Computed values

| crystal | symmetry | theory | result | experiment |
|---|---|---|---|---|
| orthorhombic W₂CoRh | Pmm2, No. 25 | r2SCAN+rVV10 | N(E) within ~0.2 eV of EF 0.762 states/eV per atom; mean Fermi velocity ⟨vF⟩ 4.600 10⁵ m/s | - |
| rhombohedral sodium antimony disulfide | R3m, No. 160 | DFT (r2SCAN) | calculated bandgap energy 1.01 eV | NaSbS2 (C2/c): optical gap 1.73 eV (at room temperature, by diffuse reflectance, on a powder) |
| LaPt4Ag | F-43m | PET-MAD-S 1.6 (machine-learned potential) | bulk modulus B0 146 GPa | - |
| tetragonal Ba₂AuO₄ | I4/mmm, No. 139 | r2SCAN+D4 | formation energy per atom -1.91 eV/atom | - |
| trigonal HgZn₂SSe₂ | P3m1, No. 156 | hybrid DFT (HSE06) | calculated bandgap energy 1.02 eV | - |
| hexagonal WCu₃ | P6₃/mmc, No. 194 | DFT-PBEsol | N(E) within ~0.2 eV of EF 0.665 states/eV per atom | - |
| trigonal ScPd₂ZnGa₂ | P3̄m1, No. 164 | DFT (r2SCAN) | N(E) within ~0.2 eV of EF 0.478 states/eV per atom | - |
| monoclinic MgZn₂PBr₃ | Pm, No. 6 | r2SCAN+rVV10 | formation energy per atom -1.08 eV/atom | - |